First-principles data

At the r²SCAN level, Ta2TiMoSi4 (tantalum titanium molybdenum silicide) (Pmm2, no. 25) (+1% uniaxial strain along [010]) shows a lattice constant a of 2.997 Å, a lattice constant b of 7.991 Å, a lattice constant c of 5.112 Å, a density of 8.381 g/cm³, a mean distance to the nearest neighbour of 2.599 Å and a shortest distance from Mo to its first shell of neighbours of 2.566 Å.
According to r²SCAN, the Ba-Au-Ni compound BaAu3Ni2 (P6/mmm, no. 191) has a lattice constant a of 5.678 Å, a lattice constant c of 4.100 Å, a density of 12.27 g/cm³ and a mean distance to the nearest neighbour of 2.734 Å.
At the r²SCAN level, PbHgTe2 (lead mercury telluride) (C2/m, no. 12) (-1.6% biaxial strain in the (010) plane) shows a lattice constant a of 7.539 Å, a lattice constant b of 13.93 Å, a lattice constant c of 7.550 Å, a density of 8.760 g/cm³, a mean distance to the nearest neighbour of 2.993 Å and a shortest distance from Te to its first shell of neighbours of 2.934 Å.
At the HSE06+D3 level, HgN3 (mercury nitride) (P2_1/c, no. 14) (at 1 GPa) shows a lattice constant a of 3.625 Å, a lattice constant b of 12.46 Å, a lattice constant c of 6.221 Å, a density of 6.129 g/cm³, a mean distance to the nearest neighbour of 1.416 Å and a shortest distance from Hg to its first shell of neighbours of 2.172 Å. In experiments on HgN3 (P21/c), a = 3.579 Å (diffraction, on the paper's own axes).